At the r2SCAN+rVV10 level, monoclinic Bi3ScSn2 (space group Pm) shows a crystallographic density D_x of 7.71 g/cc, a decomposition energy (negative if stable) of 44 meV atom⁻¹, a crystal binding energy relative to isolated atoms of 3.38 eV atom⁻¹ and a DOS at the Fermi level of 0.13 per eV per atom.
According to r2SCAN+rVV10, orthorhombic InMoO6 (space group Imm2) has a computed min. direct gap of 0.93 eV.
At the DFT-r2SCAN level, trigonal tripotassium sodium diselenate shows a volume per atom of 16 Å³/atom. Experiment gives K3Na(SeO4)2 (P-3m1) a volume of 16.29 Å³/atom (diffraction).
According to DFT-r2SCAN, tetragonal GeMo2N4 (space group I-4m2) has a volume per atom of 11 Å³/atom.
At the DFT-r2SCAN level, the (111) surface of YBiO4 (space group P2/c) shows a surface formation energy of 1.0 J m-2.
At the DFT (LDA) level, beta-boron oxide (space group Cmc21) (compare: structure) shows a LDA equilibrium volume of 7.29 Å³/atom and a LDA-calculated formation enthalpy ΔH_f at 0 K of -2.732 eV atom⁻¹. Experimentally, B2O3 (P3121) has a volume of 9.05 Å³/atom (diffraction). Experimentally, B2O3 (hexagonal, P3121) has a formation enthalpy of -1272.8 kJ/mol (298 K).
At the r2SCAN+DMFT at 600 K with a fixed double counting, paramagnetic level, orthorhombic Co3Ni4 (space group Cmcm) shows a PM-state E_gap (DMFT) of 0.0 eV.
At the r2SCAN+rVV10 level, trigonal Cu2Mo2S5 (space group P312) shows a formation enthalpy of -0.7 eV atom⁻¹.